{"formula": "post-perovskite IrCaO3", "xc": "HSEsol", "theoretical energy gap [eV]": 1.20, "expt.": "band gap 0.34 eV (post-perovskite, resistivity)"}
{"formula": "monoclinic WMnO4", "sg": "P2/c", "xc": "r²SCAN+D4", "remark": "the highest polar mode's", "TO phonon frequency at Γ [cm^-1]": 833}
{"formula": "dimorphite (As4S3)", "sg": "Pnma", "xc": "vdW-DF2", "atomic volume [Å3/atom]": 30.9, "expt.": "volume 26.08 Å³/atom (diffraction)"}
{"formula": "rock-salt ZrC", "sg": "Fm-3m", "xc": "PBEsol, Reuss's bound at 300 K, on the crystal relaxed again in that", "bulk elastic modulus [GPa]": 230, "expt.": "bulk modulus 223.1 GPa"}
{"formula": "CsCl-type TlBr", "xc": "r²SCAN0", "formation enthalpy [eV atom⁻¹]": -1.02, "expt.": "formation enthalpy -172 kJ/mol, or -0.891 eV/atom (298 K)"}
{"formula": "C", "sg": "Fd-3m", "xc": "r2SCAN meta-GGA", "static relative permittivity": 5.8, "expt.": "static permittivity 5.6 (diamond, at MHz)"}
{"formula": "tetragonal Fe2SrAs2", "sg": "I4/mmm", "xc": "optB88-vdW", "formation enthalpy [eV atom⁻¹]": -0.60}
{"formula": "AsI3", "sg": "R-3", "xc": "OFR2", "remark": "it relaxed far from the starting structure", "lattice parameter a [Å]": 7.097, "lattice parameter c [Å]": 20.306, "expt.": "a = 7.18 Å (hR8)"}
{"formula": "Co4Nb2O9", "sg": "P-3c1", "xc": "HSE06+D3", "remark": "D3 may have made this false", "theoretical Eg^dir [eV]": 3.42}
{"formula": "Magnéli phase Ti4O7", "xc": "HSEsol", "theoretical energy gap [eV]": 1.29, "expt.": "Ti4O7 (phase not stated): optical gap 0.25 eV (low-temperature phase, absorption onset near 5 um, optical absorption onset)"}
{"formula": "B2 ZrRu", "sg": "Pm-3m", "xc": "optB88-vdW", "net spin moment [μ_B/atom]": 0.00}
{"formula": "monoclinic CrSrO4", "xc": "RPBE", "atomic volume [Å3/atom]": 15.9, "expt.": "volume 14.26 Å³/atom (diffraction)"}
{"formula": "hexagonal In2EuAs2", "sg": "P6_3/mmc", "xc": "r2SCAN meta-GGA", "longitudinal sound speed [km s⁻¹]": 3.84, "vT [km s⁻¹]": 2.24, "Debye temperature (ΘD) [K]": 244}
{"formula": "orthorhombic Re2P", "sg": "Pnma", "xc": "vdW-DF2", "lattice parameter a [Å]": 5.663, "lattice parameter b [Å]": 3.045, "lattice parameter c [Å]": 10.410, "expt.": "a = 5.54, b = 2.939, c = 10.04 Å (diffraction, on the paper's own axes)"}
{"formula": "orthorhombic FeOCl", "sg": "Pmmn", "xc": "r²SCAN0", "atomic volume [Å3/atom]": 16.9, "expt.": "volume 16.47 Å³/atom (diffraction)"}
{"formula": "Al2Co3Si3O12 garnet", "xc": "revPBE+D3", "remark": "D3 may have made this false", "formation enthalpy [eV atom⁻¹]": -2.13}